TaZn2Sb (I-4m2) by OFR2 => volume 16.7 Å³ per atom
ScGa3Se4Te2 (C2) by BEEF-vdW => volume 27.0 Å³ per atom
NbCo4Al5 (P4/mmm) by PBEsol => volume 12.2 Å³ per atom
Al3P2As (P3m1), at 2 GPa by GFN1-xTB (tight binding) => volume 20.9 Å³ per atom
W5Pt (Cmmm) by EAM (force field) (remark: doubtful: it relaxed to a cell whose proportions differ from the given one's by over 8%) => volume 16.1 Å³ per atom
Sn2GeSiO8 (C2/m) by LDA => volume 10.1 Å³ per atom
Fr2Tl3InCl6 (Amm2) by r2SCAN => volume 37.8 Å³ per atom
Mg3SSe2 (Immm) by PBEsol+D3(BJ) => volume 18.9 Å³ per atom
In3GaAs4 (P3m1) by r2SCAN => volume 27.1 Å³ per atom
Na2PtSe2 (Cmc2_1) by SevenNet-0 (machine-learned potential) => volume 23.3 Å³ per atom
KCd2InSe4 (I-42m), +2% biaxial strain in the (001) plane by MS0 (remark: doubtful: it relaxed to a cell whose proportions differ from the given one's by over 8%) => volume 31.5 Å³ per atom
ScBi3S6 (R-3) by SOGGA => volume 25.3 Å³ per atom
Ti6GaSi (Pm-3) by PBEsol => volume 15.4 Å³ per atom
Mo3SSe4Te (Cm), -3.6% biaxial strain in the (100) plane by LDA => volume 19.4 Å³ per atom
Mo2SSe2Te (P3m1) by rVV10 => volume 21.8 Å³ per atom
SnSTe (C2/m), -0.8% biaxial strain in the (100) plane by r2SCAN+rVV10 => volume 28.5 Å³ per atom
HfTiSi (I4/mmm) by r2SCAN => volume 17.1 Å³ per atom
L12 MnPt3 (Pm-3m) by PBEsol => volume 14.5 Å³ per atom [experiment: volume = 14.83 Å³/atom (diffraction)]
TaVWRu (P4mm), -1.5% uniaxial strain along [110] by HSE06 => volume 14.9 Å³ per atom
Al4N2PAs (I-42m) by PET-OMAD-S (machine-learned potential) => volume 15.2 Å³ per atom
BaIr (R-3m), at 8 GPa by PBEsol => volume 24.8 Å³ per atom
FeRh2In (P4/mmm), at 12 GPa by SevenNet-l3i5 (machine-learned potential) => volume 14.4 Å³ per atom
CsI2 (C2/m), +1% biaxial strain in the (100) plane by PBEsol => volume 52.7 Å³ per atom
Na2LiFe3O6 (C2/m) by HSE06 => volume 10.2 Å³ per atom